First-principles data

Q: What does HSE06@PBE give for rutile GeO₂?
A: The theoretical smallest direct gap is 2.961 eV.
When GeO2 (P42/mnm) is measured, the band gap is 4.68 eV (rutile).

Q: What does DFT (PBE) give for trigonal Te (space group P3121)?
A: The theoretical smallest direct gap is 0.190 eV.
Experimentally, it has a band gap of 0.34 eV (hexagonal).

Task: estimate the PBE0 result for GaInCu₂O₄ (space group P-3m1).
Answer: theoretical smallest direct gap 3.583 eV

Task: estimate the GLLB-SC result for Ge₃N₄ (space group P31c).
Answer: theoretical smallest direct gap 3.753 eV

Q: What does optB86b-vdW give for Pb₃SeTe₂ (space group P-3m1) (1 GPa)?
A: The theoretical smallest direct gap is 0.579 eV.

Task: estimate the HSE06+D3(BJ) result for CdAs₂O₆ (space group P-31m) ((0001)-plane biaxial strain: +2%).
Answer: theoretical smallest direct gap 3.803 eV

Q: What does PBEsol+D3(BJ) give for AuTeI (space group P2₁/c)?
A: The theoretical smallest direct gap is 0.965 eV.
Experiment gives it an optical gap of 0.9 eV (approximate value, spectral reflectance).

Q: What does HSE06@PBE give for ZnMgO₂ (space group P3m1) (4 GPa)?
A: The theoretical smallest direct gap is 3.692 eV.
Experiment gives ZnMgO2 (alloy, P63mc) a band gap of 4.5 eV (film).

Q: What does HSE06@PBE give for CdSe (space group P3₂21)?
A: The theoretical smallest direct gap is 1.159 eV.
As measured, CdSe (hexagonal, P63mc) has a band gap of 1.74 eV.

Task: estimate the r2SCAN meta-GGA result for Cs4MgAs2Cl12 (space group R-3m) (+1% biaxial strain in the (10-10) plane).
Answer: theoretical smallest direct gap 3.510 eV

Task: estimate the r2SCAN meta-GGA result for a sheet of BiGe₂SbS₅ (both in-plane lattice constants changed by +1.5%).
Answer: theoretical smallest direct gap 0.909 eV

Q: What does HSE06 hybrid DFT give for TaScPb₂S₆ (space group C2/m) (+1% axial strain in the [100] direction)?
A: The theoretical smallest direct gap is 1.359 eV.

Task: estimate the GLLB-SC result for CuPt-ordered AlGaAs₂ (space group R3m) (-3% axial strain in the [0001] direction).
Answer: theoretical smallest direct gap 1.121 eV

Task: estimate the PBEsol0 result for Ba3ZrTi2O9 (space group P4/mmm) (-3.6% biaxial strain in the (001) plane, other dimensions held).
Answer: theoretical smallest direct gap 4.187 eV

Q: What does HSEsol give for Ti₂Sn₂SSe₇ (space group P3m1) (remark: doubtful: the step to a band edge, which was taken from another method's bands, may not hold here)?
A: The theoretical smallest direct gap is 0.717 eV.

Q: What does r2SCAN meta-GGA give for NbYPb₂O₆ (space group Fm-3m)?
A: The theoretical smallest direct gap is 2.722 eV.